formula; space group; case; functional; remark; result; lab value
BiTeI; P3m1, trigonal; -; vdW-DF3-opt2; -; ΔE_f -0.3 eV/atom; formation enthalpy = -82.58 kJ/mol (298 K, EMF data of Aliev and Babanly 2008)
Bi12GeO20; I23, cubic; -; revPBE; of the electrons alone, at long wavelengths; "refractive index (RI) 2.45; birefringence magnitude 0.000"; refractive index = 2.55 (body-centred cubic, at 510 nm, 298 K)
L12 FePd3; Pm-3m; -; r2SCAN+D3; -; average volume per atom 14 Å³/atom; -
KCu3S2; C2/m, monoclinic; -; vdW-DF2; it relaxed far from the starting structure; average volume per atom 21 Å³/atom; volume = 18.23 Å³/atom (diffraction)
alpha-MoO3; -; -; DFT-HSE06; "it relaxed far from the starting structure; the highest polar mode's"; zone-centre transverse optical phonon frequency 1103 cm⁻¹; -
RbFeMo2O8; P-3m1; -; rVV10; -; average volume per atom 18 Å³/atom; -
PrScO3; Pnma, orthorhombic; -; r2SCAN+rVV10; -; ΔE_f -3.8 eV/atom; -
A15 Mo3Ga; Pm-3n; -; DFT-HSE06; -; average volume per atom 15 Å³/atom; volume = 15.05 Å³/atom (35 K, diffraction)
ScF3; Pm-3m; -; RPBE; -; static k value 10; -
CsDyCdSe3; Cmcm, orthorhombic; -; HSEsol; -; average volume per atom 31 Å³/atom; volume = 31.00 Å³/atom (153 K, diffraction)
antifluorite Li2Se; -; -; MS2; -; ΔE_f -1.3 eV/atom; formation enthalpy = -401.8 kJ/mol
ScPd; Pm-3m, cubic; on the r2SCAN structure; RPA; -; ΔE_f -0.9 eV/atom; formation enthalpy = -179 kJ/mol
rocksalt CaSe; Fm-3m, cubic; -; OFR2; -; lattice parameter a 5.866 Å; a = 5.92 Å (cF8)
TbB4; P4/mbm, tetragonal; -; HSEsol; -; ΔE_f -0.7 eV/atom; -
BiMg2VO6; Pnma, orthorhombic; on the r2SCAN+D4 structure; DFT-r2SCAN; -; high-frequency relative permittivity 3.79; -
NaVSi2O6; C2/c, monoclinic; -; PBE+D3, Reuss's bound, as under hydrostatic pressure; -; bulk modulus K 110 GPa; bulk modulus = 114.7 GPa (single crystal, single-crystal XRD in diamond-anvil cell to 11 GPa)
Cs2CuNbSe4; Fddd, orthorhombic; -; HSEsol; -; "lattice parameter a 5.745 Å; cell parameter along the b axis 14.543 Å; lattice constant c 25.330 Å"; a = 5.804, b = 14.486, c = 25.418 Å (293 K, diffraction, on the paper's own axes)
Tl2CeP2S7; P2_1/c, monoclinic; -; r2SCAN0; -; ΔE_f -1.0 eV/atom; -
Th2S3; Pnma, orthorhombic; -; DFT-r2SCAN; -; average volume per atom 23 Å³/atom; volume = 23.61 Å³/atom (diffraction)
wurtzite AlN; P6_3mc, hexagonal; on the r2SCAN+rVV10 structure; DFT-r2SCAN; -; high-frequency relative permittivity 4.20; electronic permittivity = 4.6
Co2MnSn; Fm-3m, cubic; -; AM05; -; "spin moment per Co atom 0.99 μB; spin moment per Mn atom 3.07 μB"; ordered moment = 0.75 μB (L2_1, for Co), ordered moment = 3.6 μB (L2_1, for Mn)
LiH; Fm-3m, cubic; on the r2SCAN structure; RPA; -; ΔE_f -0.5 eV/atom; formation enthalpy = -90 kJ/mol (rock salt, 298 K)
NaCl-type DyAs; -; -; optB86b-vdW; -; average volume per atom 24 Å³/atom; volume = 24.14 Å³/atom (diffraction)
parawollastonite-type CdSiO3; -; -; MS2; -; ΔE_f -2.2 eV/atom; formation enthalpy = -1189 kJ/mol (monoclinic, 298 K)